Cu4Y5La in P4/mmm / r²SCAN / bulk modulus: 57 GPa
SrRh6SiBi3 in P-6m2 / r²SCAN / bulk modulus: 140 GPa
TiVSi2As2 in P4mm / r²SCAN / bulk modulus: 146 GPa
C12H11Br2NO2 in P-1 / r2SCAN+rVV10 / bulk modulus: 14 GPa
La2Te in I4/mmm / r2SCAN+rVV10 / bulk modulus: 58 GPa
Cu2PO4 in P-1 / r²SCAN / bulk modulus: 85 GPa
In8PdMg2 in P4/mmm / r²SCAN / bulk modulus: 52 GPa
CaMg2S3O12 in P63/m / r²SCAN / bulk modulus: 39 GPa
W3Ti in Fm-3m / r²SCAN / bulk modulus: 262 GPa
MgIr4Ge6 in I-42m / r²SCAN / bulk modulus: 166 GPa
Zr4GaSnC2 in P-6m2 / r²SCAN / bulk modulus: 138 GPa
2H-CuFeO2 in P63/mmc / r2SCAN+U / bulk modulus: 161 GPa; vs experimental value: CuFeO2 (R-3m): bulk modulus 148 GPa (powder, high-pressure X-ray diffraction)
Ru3MnSc4 in I4/mmm / r²SCAN / bulk modulus: 127 GPa
Na7Al3O8 in P-1 / r²SCAN / bulk modulus: 68 GPa
Hf3Te4S2 in P3m1 / r2SCAN+rVV10 / bulk modulus: 31 GPa
AgPt6Sb in Fm-3m / r²SCAN / bulk modulus: 219 GPa